rutile titania | MACE-MPA-0 (machine-learned potential) | volume per atom 11 Å^3/atom [experiment: volume = 10.39 Å³/atom (300 K, diffraction)]
TaWTe4 (space group P-6m2) | rev-vdW-DF2 | volume per atom 26 Å^3/atom